Calculated properties

Within MACE-MPA-0 (machine-learned potential), AgBiS2 (space group R-3m, no. 166) is found to have an average volume per atom of 22.7 Å^3/atom. Experiment gives AgBiS2 (P-3m1) a volume of 22.79 Å³/atom (diffraction).

Within LDA, GeSi2O6 (space group C222, no. 21) (under biaxial strain of -1.5% in the (001) plane) is found to have an average volume per atom of 13.9 Å^3/atom.